DFT results

formula & symmetry & functional & result & experiment \\
\hline
RbZr2Se6 & Immm & r2SCAN+rVV10 & interband imaginary permittivity ε″ at 3 eV 3.9; interband imaginary permittivity ε″ at 5 eV 8.7 & - \\
Ti4Fe5Ga & P4/mmm, No. 123 & r2SCAN & net magnetic moment μ 0.0 μB/atom & - \\
C13H15NOS2 & P21, No. 4 & r2SCAN+rVV10 shifted to the HSE06 gap & threshold energy for direct absorption of 1 per micrometer 3.88 eV; computed absorption threshold measured from the band-gap energy 0.02 eV; threshold energy for direct absorption of 10 per micrometer 4.13 eV; coefficient of direct absorption for 589 nm light 0.00 per μm; limiting efficiency of a 0.5-micrometre-thick solar cell based on the direct absorption spectrum 0.1 % & - \\
Fr4KLiGa2F12 & R-3m, No. 166 & r2SCAN & nearest-neighbour Ga–F distance 1.88 angstrom; nearest-neighbour Li–F distance 2.03 angstrom; nearest-neighbour K–F distance 2.60 angstrom; nearest-neighbour Fr–F distance 3.19 angstrom & - \\
L21 Ir2MnGa & - & r2SCAN & average net Bader charge per Ir atom -0.90 e; average net Bader charge per Mn atom 0.99 e; average net Bader charge per Ga atom 0.81 e & - \\
SrRh2Ga2B & P4/mmm, No. 123 & r2SCAN & slope of ln(magnetic moment) vs. ln(volume) 3.65; bulk modulus of elasticity 109 GPa & - \\
NaTl2ScCl6 & P21/c & r2SCAN with spin–orbit coupling & valence-band spin-splitting energy 0.00 meV; valence-band spin-splitting constant 0.00 eV Å; conduction-band spin splitting 0.00 meV; conduction-band spin-splitting coefficient α 0.00 eV Å & - \\
KGdBeF6 & P21/m, No. 11 & r2SCAN & potassium electric field gradient (Vzz) 0.75 ×10²¹ V/m²; ηQ(K) 0.78; magnitude of CQ(K) 1.10 MHz; K NQR frequency ν_NQR (highest line) 0.602 MHz; gadolinium electric field gradient (Vzz) 9.15 ×10²¹ V/m²; ηQ(Gd) 0.63 & - \\
stannite Cu2ZnGeS4 & - & r2SCAN shifted to the HSE06 gap & refractive index extrapolated to infinite wavelength 2.67; ion-clamped dielectric constant 7.14; 589 nm refractive index 2.99; birefringence Δn at long wavelengths 0.129; birefringence value (Δn) at λ = 589 nm 0.339; threshold energy for direct absorption of 1 per micrometer 1.68 eV & Cu2ZnGeS4 (I-4): refractive index 2.65 (at 886 nm, variable-angle spectroscopic ellipsometry); Cu2ZnGeS4 (phase not stated): electronic permittivity 6.3 (Sellmeier extrapolation to infinite wavelength, spectroscopic ellipsometry) \\
ThHfN2Te & P21/m & HSE06 & computed bandgap 2.0 eV & - \\
CaCePt2As2 & P-3m1, No. 164 & r2SCAN & Ce spin moment magnitude (with SOC) 0.81 μ_B; total spin moment M_spin with spin–orbit coupling (SOC) 0.75 μB per formula unit & - \\
CaTi(BO3)2 & R-3, No. 148 & r2SCAN shifted to the HSE06 gap & no(589 nm) 1.97; index of refraction along c at a wavelength of 589 nm 1.86 & - \\
Sr2AgCuSe2F2 & P-4m2 & r2SCAN & nearest-neighbour Sr–F distance 2.49 angstrom; nearest-neighbour Ag–Se distance 2.66 angstrom; nearest-neighbour Cu–Se distance 2.66 angstrom & - \\
Cu2TaF8 & P-3m1, No. 164 & r2SCAN+U & interband imaginary permittivity ε″ at 0.5 eV 0.00; interband imaginary permittivity ε″ at 0.75 eV 0.00; interband imaginary permittivity ε″ at 1 eV 0.00; interband imaginary permittivity ε″ at 1.25 eV 0.00; interband imaginary permittivity ε″ at 1.5 eV 0.02; interband imaginary permittivity ε″ at 2 eV 0.11 & - \\
LaCoGe2 & Cmcm & r2SCAN & shear modulus G 54.1 GPa; Young's modulus 136 GPa; Poisson's ratio (μ) 0.26; mass density 7.34 g/cc; bulk modulus of elasticity 93.1 GPa; universal elastic anisotropy (AU) 0.13 & - \\
Pd2AuBi2 & Immm & r2SCAN & number of electrons in occupied 4d states per Pd atom 9.4; occupied Pd 4d band center relative to the Fermi level -2.93 eV; number of electrons in occupied 5d states per Au atom 9.7; occupied Au 5d band center relative to the Fermi level -4.36 eV; number of electrons in occupied 6s states per Bi atom 1.9; occupied Bi 6s band center relative to the Fermi level -10.87 eV & - \\
K2NaPaBr8 & P2/m & r2SCAN+rVV10 & enthalpy of formation -1.7 eV atom⁻¹ & - \\
La6Ga2C & P21/c, No. 14 & r2SCAN & computed bandgap 0.0 eV & - \\
TlLaBr & P-3m1, No. 164 & r2SCAN shifted to the HSE06 gap with spin–orbit coupling & no(589 nm) 3.71; index of refraction along c at a wavelength of 589 nm 3.39 & - \\
KLaPuCl6 & P-31c, No. 163 & r2SCAN+U & magnetic polarization J 0.23 T & - \\
Li2ScReN4 & I212121 & r2SCAN & volume per atom 13 Å³/atom & - \\
V2O5 & C2/m, No. 12 & r2SCAN+rVV10 shifted to the HSE06 gap & threshold energy for direct absorption of 1 per micrometer 3.51 eV; computed absorption threshold measured from the band-gap energy 0.37 eV; threshold energy for direct absorption of 10 per micrometer 3.86 eV; coefficient of direct absorption for 589 nm light 0.00 per μm; limiting efficiency of a 0.5-micrometre-thick solar cell based on the direct absorption spectrum 1.3 % & - \\
CaPt4Bi & F-43m, No. 216 & r2SCAN & interband imaginary permittivity ε″ at 3 eV 15; interband imaginary permittivity ε″ at 5 eV 8.2 & - \\
AcFePuO6 & P312, No. 149 & r2SCAN+U & enthalpy of formation -2.7 eV atom⁻¹ & - \\